hybrid DFT (HSE06) gives monoclinic Al₅InP₆(010) [Cm] (film 5.9 angstroms in thickness) a valence band maximum below the vacuum level of 6.1 eV.
DFT (PBEsol) predicts that Nb at the Ti position in orthorhombic Pb₂HfTiO₆ [Pmm2] (1 out of 4) (remark: doubtful) has a total spin magnetic moment of the cell of 0.112 μB and a maximum local spin moment of 0.030 μB.
hybrid DFT (HSE06) gives Zn at the Mn position in tetragonal MnS [I-4m2] (1 out of 16) a calculated widest gap in the density of states around E_F of 3.336 eV, a calculated HOMO-LUMO gap of 3.336 eV, a total spin magnetic moment of the cell of 5 μB and a maximum local spin moment of 4.255 μB.
DFT (PBEsol) gives a neutral Pt interstitial in BaPtSi3 [I4mm] (25-atom cell) a near-Fermi-level density of states (DOS, window half-width ≈ 0.4 eV) of 0.310 states/eV per atom.
PET-MAD-S 1.6 (machine-learned potential) gives the (10-10) surface of TiNbC2 [R-3m] (5.4 Å film) a surface energy per unit area of 3.9 J m⁻².
In the lab, Cd0.6Mg0.4Te (alloy, F-43m) shows a band gap of 2.35 eV (film, 5 K). DFT (PBEsol) gives monoclinic Mg₂Cd₃Te₅ [Cm] a calculated widest gap in the density of states around E_F of 1.110 eV and a calculated HOMO-LUMO gap of 1.110 eV.
DFT (PBEsol) gives Si2CGe [P3m1] a volume of 15 Å3/atom.
hybrid DFT (HSE06) predicts that trigonal GaAlPSb(11-20) [P3m1] (film 6.1 angstroms in thickness) has a calculated energy gap of 1.0 eV.
TPSS gives Cl at the O position (site 2 of 2) in trigonal BaSr₂Ti₃O₉ [P-3m1] (1 out of 18) (remark: doubtful) a total spin magnetic moment of the cell of 0.000 μB and a maximum local spin moment of 0.000 μB.
DFT (PBEsol) predicts that B substituting for Be in BeGeP2 [I-42d] (1 in 8) (remark: doubtful) has a total spin magnetic moment of the cell of 0.466 μB and a maximum local spin moment of 0.021 μB.
DFT (PBEsol) predicts that Bi substituting for As (site 2 of 3) in Ga5AlP3As3 [Pm] (1 in 6) has an energy of substitution of 1.5 eV.
DFT (PBEsol) gives a slab model of the (111) surface of CoSi₂ (thickness of about 12 Å, with substitution of the outermost Si by W) a magnetic moment of 0.1 μB per atom.
DFT (PBE) gives neutral interstitial F in orthorhombic Cu₂ZnO₄ [Fddd] (28-atom supercell, referenced to the pure elements) a defect formation energy of 0.5 eV.
optB88-vdW gives alpha-Rh₂O₃(0001) (film 6.9 angstroms in thickness) a valence band maximum below the vacuum level of 5.2 eV.
SCAN gives the neutral S vacancy in rock-salt MgS [Fm-3m] (32-atom supercell, S-rich conditions) a defect formation energy of 4.8 eV.
RPBE predicts that triclinic HfTi₅N₆ [P-1] has a near-Fermi-level density of states (DOS, window half-width ≈ 0.4 eV) of 0.410 states/eV per atom.